[r²SCAN+rVV10] ErBi2O4I in No. 123, (001) surface plane (remark: 4f levels left out): ionization energy = 6.8 eV
[r2SCAN] GaCrO3 in C2/c, (100) surface: ionization energy = 5.9 eV
[r2SCAN] glaserite-type Rb3NaRu2O8, (11-20) surface plane: ionization energy = 4.5 eV
[r2SCAN] dysprosium oxysulfate in No. 15, (310) surface plane (remark: 4f levels left out): ionization energy = 7.0 eV
[r²SCAN+rVV10] Ca3MgTe4 in No. 65, (201) surface plane: ionization energy = 5.0 eV
[r2SCAN] Ca3GeN3 in R-3, (3-2-12) surface: ionization energy = 2.9 eV
[r²SCAN+rVV10] copper cadmium tin sulphide in No. 31, (010) surface plane: ionization energy = 5.3 eV
[r²SCAN+rVV10] orthorhombic molybdenum(VI) fluoride, (010) surface plane: ionization energy = 11.0 eV
[r2SCAN] KAgO in No. 139, (110) surface plane: ionization energy = 3.5 eV
[r²SCAN+rVV10] CaSc2Te4 in C2/m, (001) surface: ionization energy = 5.8 eV
[r2SCAN] Cs3BP2 in No. 15, (11-1) surface plane: ionization energy = 2.7 eV
[r²SCAN+U] sarcopside-type Ni3(PO4)2 in P21/c, (100) surface: ionization energy = 8.1 eV
[r2SCAN] powellite (calcium molybdenum oxide), (001) surface plane: ionization energy = 7.7 eV
[r2SCAN] wurtzstannite CZGeS, (010) surface plane: ionization energy = 5.1 eV
[r2SCAN] Mg2TeSe in R3m, (11-20) surface: ionization energy = 6.0 eV
[r2SCAN] BeTe in F-43m, (110) surface: ionization energy = 5.5 eV
[r2SCAN] BaSnI4 in No. 13, (11-1) surface plane: ionization energy = 6.1 eV
[r2SCAN] CsLaZnTe3 in No. 63, (010) surface plane: ionization energy = 3.4 eV
[r2SCAN] Zn2OSe in No. 122, (102) surface plane: ionization energy = 5.9 eV
[r²SCAN+rVV10] NaTl3Th2Te6 in No. 12, (001) surface plane: ionization energy = 4.4 eV
[r2SCAN] calcium ferrite-type CaAl2O4 in No. 62, (100) surface plane: ionization energy = 3.4 eV
[r2SCAN] AgIn2AsSe2 in No. 119, (001) surface plane: ionization energy = 5.3 eV
[r2SCAN] cubic cadmium difluoride, (111) surface plane: ionization energy = 8.6 eV; vs measured: CdF2 (Fm-3m): ionisation energy = 11.7 eV (photoemission threshold, UPS)
[r2SCAN] titanium(IV) oxide(B), (001) surface plane: ionization energy = 7.2 eV; vs measured: TiO2 (P42/mnm): ionisation energy = 7.36 eV (single crystal, (001) face, photoelectron spectroscopy)